Computed values

At the r2SCAN+rVV10 level, NiPtS2 (Pmna) shows a shear modulus of elasticity of 33 GPa and a Young's modulus of 90 GPa.
At the r2SCAN level, Au2CdS4Si (P-4) shows a density of 4.66 g/cc, an energy relative to competing phases of 85 meV per atom and a cohesive energy of 3.50 eV per atom.
At the HSE06 level, scheelite LaNbO4 shows a calculated band gap of 5.78 eV. Measurements on LaNbO4 (C2/c) find an optical gap of 4.35 eV (from a fit that allows for excitons, at an unstated temperature, by diffuse reflectance, on a powder).
At the r2SCAN+rVV10 level, Al10As4S9 (P63) shows a K_0 of 43 GPa.
According to HSE06 with spin-orbit coupling, S2Sn (R-3m) has a calculated band gap of 2.26 eV. In experiments on S2Sn (phase not stated), the band gap is 2.18 eV (bulk).
According to r2SCANh, Ca3HgTi4O12 (P21/m) has a calculated band gap including spin-orbit coupling of 3.53 eV, a density of 5.26 g/cc and an energy relative to competing phases of 18 meV per atom.
According to DD-r2SCANH, MgAl2Si4C6 (P-3m1) has an offset of the lowest direct gap above the band gap computed with DD-r²SCANH of 0.73 eV.
At the r2SCAN+rVV10 level, In2MgP4Sn (I-42m) shows a net spin moment of 0.00 μB per atom.
At the r2SCAN with the coupling to phonons level, ScZr2 (Cmcm) (spin-orbit: if heavy) shows an electronic heat capacity coefficient calculated with r2SCAN, after any correction for spin-orbit interaction of 16.28 mJ/(mol K²).
According to r2SCAN+U with the gap of HSE06, with independent particles, Cu2O12Ta2Ti2Zn (Pnnn) has a thin-film extinction coefficient (k) at λ = 193 nm of 1.15 and an index of refraction of the film at 193 nm of 2.22.
At the r2SCAN level, RaIn4Se7 (Pmn21) shows a net spin moment of 0.00 μB per atom.
According to r2SCAN, the (22-1) surface of Sc10Ti4N15 (C2/m) has an E_vac − E_F of 3.16 eV.
At the r2SCAN+rVV10 level, the (102) surface of CoIrSe3 (P21/c) (no spin) shows an E_vac − E_F of 5.09 eV.
According to r2SCAN, the (10-10) surface of MgMoN2 (P63/mmc) has an E_surf of 2.64 J/m2.
According to r2SCAN+rVV10, AsSScSe2 (Pnma) has a density of 4.30 g/cc, an energy relative to competing phases of 30 meV per atom and a cohesive energy of 4.25 eV per atom.
According to HSE06, sulvanite-type Cu3NbTe4 has a V/N of 27.3 A^3/atom.
At the r2SCAN level, B6Re2Ru (Cmcm) shows a density of 11.06 g/cc, an energy relative to competing phases of -1 meV per atom, a cohesive energy of 6.92 eV per atom and a total density of states (TDOS) at E_F of 0.19 per eV per atom.
At the r2SCAN level, N10Si2V7 (P63/mmc) shows a density of 5.31 g/cc, an energy relative to competing phases of 64 meV per atom, a cohesive energy of 5.98 eV per atom and a total density of states (TDOS) at E_F of 0.27 per eV per atom.
According to HSE06, As2Pt2Sr (P21/c) has a net spin moment of 0.00 μB per atom.
According to r2SCAN+rVV10, Ga2Ge2HgSe2Si4 (P-3m1) has a net spin moment of 0.00 μB per atom.
At the HSE06 level, GeO2 (Pmn21) shows a net spin moment of 0.00 μB per atom.
At the r2SCAN+rVV10 level, the (-111) surface of Cs3RbTe3S3 (P1) shows an E_surf of 0.27 J/m2.
According to HSE06, Cd2NbO6Ti (R-3) has a formation energy from the elements of -2.28 eV per atom.
At the r2SCAN level, CsNb3O8 (P21/m) (temperature: 300) shows a c-axis lattice thermal conductivity at room temperature from the Boltzmann transport equation with r2SCAN of 1.85 W/m-K.
At the r2SCAN+rVV10 level, SSb2Sc3 (P-3m1) shows a net spin moment of 0.00 μB per atom.
According to r2SCAN, a (110)-oriented Au2LuMgSn2 surface (P-4m2) has an E_vac − E_F of 4.18 eV.
According to r2SCAN+U, B2O6V3 (Pnnm) has a net spin moment of 0.00 μB per atom.
According to r2SCAN+rVV10, Hg2MgTe4Zn (I-42m) has a net spin moment of 0.00 μB per atom.
At the AMSET without the carriers' screening of phonons (r2SCAN's bands fitted to HSE06's, with spin-orbit coupling) level, Cu2AuTaTe4 (P-42m) (temperature: 600, bands: hse06, carriers: electrons, doping: 19) shows an AMSET electron drift mobility at T = 600 K of 37 cm²/(V s), a second-best-axis μ_n at 600 K computed with AMSET of 43 cm²/(V s), a relative contribution of polar optical phonons to electron scattering in the pure crystal at 600 K of 83 %, a 1/τ_POP (electrons, pure crystal, 600 K) of 32.8 per ps, an electron mobility at n = 10¹⁹ cm⁻³ and 600 K (AMSET) of 25 cm²/(V s) and an electrical conductivity σ calculated with AMSET for 10¹⁹ cm⁻³ electron doping at 600 K of 40 S/cm.
At the HSE06 level, Ag3TaTe4 (P-43m) (temperature: 300) shows a HSE06 BTE lattice thermal conductivity κ_L in the best-conducting direction at room temperature of 2.12 W/m-K, an orientation-averaged phonon thermal conductivity at room temperature excluding phonon-isotope scattering (BTE with the HSE06 hybrid functional) of 2.13 W/m-K, a τ_4ph⁻¹/τ_tot⁻¹ for heat-carrying phonons at room temperature (HSE06, Boltzmann equation) of 30.6 %, a MFP below which phonons contribute 50% of κ_lat at room temperature (HSE06, BTE) of 90.8 nm, a phonon thermal conductivity along a at room temperature from the BTE with HSE06 force constants of 2.12 W/m-K and a lattice thermal conductivity along the b axis at room temperature from the Boltzmann transport equation with HSE06 of 2.12 W/m-K.
According to DD-r2SCANH with spin-orbit coupling, BiScO4 (Cmmm) has a calculated band gap of 2.26 eV.
At the the Bethe-Salpeter equation for an X-ray absorption spectrum (on r2SCAN's bands) level, Ag2HgSiSe3S (Cm) shows a BSE absorption cross-section at the first S K-edge peak of 0.23 Mb.